Calculated properties

YScC (R3m) was studied in r²SCAN, where its maximum magnetic moment on an individual atom equals 0.03 μB, its μ_0M equals 0.04 T, its unsigned degree of spin polarisation at E_F equals 3 % and its energy advantage of parallel spin alignment over the best alternative arrangement equals 36 meV per magnetic atom.
Within r²SCAN, NaYIr4 (F-43m) is found to have a maximum magnetic moment on an individual atom of 0.24 μB, a μ_0M of 0.10 T, an unsigned degree of spin polarisation at E_F of 5 % and an energy advantage of parallel spin alignment over the best alternative arrangement of 5 meV per magnetic atom.
Within r2SCAN+U, Li3CoMnO5 (C2/m) (remark: the magnetic order is undecided) is found to have a maximum magnetic moment on an individual atom of 2.61 μB, a μ_0M of 0.00 T and an energy advantage of parallel spin alignment over the best alternative arrangement of 0.0 meV per magnetic atom.
NbS2 (R3m) was studied in r²SCAN (remark: the magnetic order is undecided), where its maximum magnetic moment on an individual atom equals 0.42 μB, its μ_0M equals 0.08 T, its unsigned degree of spin polarisation at E_F equals 43 % and its energy advantage of parallel spin alignment over the best alternative arrangement equals 0.0 meV per magnetic atom.
Within r²SCAN, BaAuGe (P63/mmc) (remark: the magnetic order is undecided) is found to have a maximum magnetic moment on an individual atom of 0.04 μB, a μ_0M of 0.02 T and an unsigned degree of spin polarisation at E_F of 18 %.
Within r²SCAN, Fe2IrGe (F-43m) is found to have a maximum magnetic moment on an individual atom of 3.02 μB, a μ_0M of 1.26 T, an unsigned degree of spin polarisation at E_F of 22 % and an energy advantage of parallel spin alignment over the best alternative arrangement of 150 meV per magnetic atom.
Within r²SCAN, LiNiO2 (C2/m) (remark: the magnetic order is undecided) is found to have a maximum magnetic moment on an individual atom of 0.82 μB, a μ_0M of 0.35 T and an energy advantage of parallel spin alignment over the best alternative arrangement of 1 meV per magnetic atom.
Sc2CuH (I-4m2) was studied in r²SCAN, where its maximum magnetic moment on an individual atom equals 0.07 μB, its μ_0M equals 0.08 T, its unsigned degree of spin polarisation at E_F equals 18 % and its energy advantage of parallel spin alignment over the best alternative arrangement equals 6 meV per magnetic atom.
Within r²SCAN, TiCrP (P-62m) is found to have a maximum magnetic moment on an individual atom of 0.46 μB, a μ_0M of 0.09 T, an unsigned degree of spin polarisation at E_F of 59 % and an energy advantage of parallel spin alignment over the best alternative arrangement of 5 meV per magnetic atom.
MgNi6CuN2 (Fm-3m) was studied in r²SCAN (remark: the magnetic order is undecided), where its maximum magnetic moment on an individual atom equals 0.16 μB, its μ_0M equals 0.12 T, its unsigned degree of spin polarisation at E_F equals 49 % and its energy advantage of parallel spin alignment over the best alternative arrangement equals 3 meV per magnetic atom.
Within r²SCAN, TiFeSn (F-43m) is found to have a maximum magnetic moment on an individual atom of 2.43 μB and an unsigned degree of spin polarisation at E_F of 13 %.
Within r²SCAN, Sc2ReC3 (P63/mmc) (remark: the magnetic order is undecided) is found to have a maximum magnetic moment on an individual atom of 0.37 μB, a μ_0M of 0.11 T, an unsigned degree of spin polarisation at E_F of 38 % and an energy advantage of parallel spin alignment over the best alternative arrangement of 2 meV per magnetic atom.
Sr2TiTaO5S (P4mm) was studied in r²SCAN, where its maximum magnetic moment on an individual atom equals 0.43 μB, its μ_0M equals 0.00 T, its unsigned degree of spin polarisation at E_F equals 0.0 % and its energy advantage of parallel spin alignment over the best alternative arrangement equals -14.5 meV per magnetic atom.
Cs2NiVBr6 (Fm-3m) was studied in r2SCAN+U+rVV10, where its maximum magnetic moment on an individual atom equals 2.67 μB, its μ_0M equals 0.20 T and its energy advantage of parallel spin alignment over the best alternative arrangement equals 13 meV per magnetic atom.
LaSi (Cmcm) was studied in r²SCAN, where its maximum magnetic moment on an individual atom equals 0.16 μB, its μ_0M equals 0.00 T, its unsigned degree of spin polarisation at E_F equals 0.0 % and its energy advantage of parallel spin alignment over the best alternative arrangement equals -14 meV per magnetic atom.
LiCrSe2 (P-3m1) was studied in r²SCAN (remark: the magnetic order is undecided), where its maximum magnetic moment on an individual atom equals 2.94 μB, its μ_0M equals 0.47 T and its energy advantage of parallel spin alignment over the best alternative arrangement equals 0.0 meV per magnetic atom.
Within r²SCAN, BaSm2NiO5 (Immm) (remark: 4f moments left out) is found to have a maximum magnetic moment on an individual atom of 1.55 μB, a μ_0M of 0.00 T and an energy advantage of parallel spin alignment over the best alternative arrangement of -82 meV per magnetic atom.
Fe2BeSi (P4/mmm) was studied in r²SCAN, where its maximum magnetic moment on an individual atom equals 1.56 μB, its μ_0M equals 0.00 T, its unsigned degree of spin polarisation at E_F equals 0.0 % and its energy advantage of parallel spin alignment over the best alternative arrangement equals -44 meV per magnetic atom.
Li2VO3 (Imm2) was studied in r2SCAN+U, where its maximum magnetic moment on an individual atom equals 0.68 μB, its μ_0M equals 0.00 T and its energy advantage of parallel spin alignment over the best alternative arrangement equals -9 meV per magnetic atom.
Within r2SCAN+U, Li5VOF5 (C2/m) is found to have a maximum magnetic moment on an individual atom of 2.19 μB, a μ_0M of 0.00 T and an energy advantage of parallel spin alignment over the best alternative arrangement of -55 meV per magnetic atom.
CsVI3 (Pm-3m) was studied in r2SCAN+rVV10, where its maximum magnetic moment on an individual atom equals 2.69 μB, its μ_0M equals 0.00 T and its energy advantage of parallel spin alignment over the best alternative arrangement equals -39 meV per magnetic atom. Experiment gives CsVI3 (CsNiCl3 type, P63/mmc) an ordered moment of 1.6 μB (for V, extrapolated to 0 K).
Within r²SCAN, Nd2ThC3 (P-3m1) (remark: 4f moments left out) is found to have a maximum magnetic moment on an individual atom of 0.41 μB, a μ_0M of 0.18 T, an unsigned degree of spin polarisation at E_F of 49 % and an energy advantage of parallel spin alignment over the best alternative arrangement of 6 meV per magnetic atom.
Within r²SCAN, La3YSb2 (P-4m2) (remark: the magnetic order is undecided) is found to have a maximum magnetic moment on an individual atom of 0.13 μB, a μ_0M of 0.02 T, an unsigned degree of spin polarisation at E_F of 5 % and an energy advantage of parallel spin alignment over the best alternative arrangement of 0.8 meV per magnetic atom.
Within r2SCAN+rVV10, TiCuBe2 (P4/mmm) (remark: the magnetic order is undecided) is found to have a maximum magnetic moment on an individual atom of 0.60 μB, a μ_0M of 0.00 T, an unsigned degree of spin polarisation at E_F of 0.0 % and an energy advantage of parallel spin alignment over the best alternative arrangement of -1.6 meV per magnetic atom.
Within r2SCAN+rVV10, MnSbS2Cl (Pnma) is found to have a maximum magnetic moment on an individual atom of 4.31 μB, a μ_0M of 0.00 T and an energy advantage of parallel spin alignment over the best alternative arrangement of -32 meV per magnetic atom.
Within r2SCAN+rVV10, Lu2FeCF2 (Immm) is found to have a maximum magnetic moment on an individual atom of 1.85 μB, a μ_0M of 0.00 T, an unsigned degree of spin polarisation at E_F of 0.0 % and an energy advantage of parallel spin alignment over the best alternative arrangement of -231.5 meV per magnetic atom.
Within r²SCAN, PrPaB4C4 (P4/m) (remark: 4f moments left out; the magnetic order is undecided) is found to have a maximum magnetic moment on an individual atom of 0.68 μB, a μ_0M of 0.10 T, an unsigned degree of spin polarisation at E_F of 11 % and an energy advantage of parallel spin alignment over the best alternative arrangement of -3 meV per magnetic atom.
MgCrMoO4 (C2) was studied in HSE06, where its maximum magnetic moment on an individual atom equals 2.46 μB and its μ_0M equals 0.00 T.
LiCrO2 (Fd-3m) was studied in r²SCAN, where its maximum magnetic moment on an individual atom equals 2.38 μB, its μ_0M equals 0.00 T and its energy advantage of parallel spin alignment over the best alternative arrangement equals -63 meV per magnetic atom. In the lab, LiCrO2 (R-3m) shows an ordered moment of 2.68 μB (for Cr, neutron diffraction).
Within r²SCAN, Co3IrN (Pm-3m) is found to have a maximum magnetic moment on an individual atom of 1.74 μB, a μ_0M of 1.41 T, an unsigned degree of spin polarisation at E_F of 81 % and an energy advantage of parallel spin alignment over the best alternative arrangement of 67 meV per magnetic atom.
LuCoC (P4_2/mmc) was studied in r2SCAN+rVV10, where its maximum magnetic moment on an individual atom equals 1.40 μB, its μ_0M equals 0.05 T, its unsigned degree of spin polarisation at E_F equals 41 % and its energy advantage of parallel spin alignment over the best alternative arrangement equals -44 meV per magnetic atom.
Within r²SCAN, ThCoB (P4/nmm) (remark: the magnetic order is undecided) is found to have a maximum magnetic moment on an individual atom of 0.07 μB, a μ_0M of 0.07 T and an unsigned degree of spin polarisation at E_F of 51 %.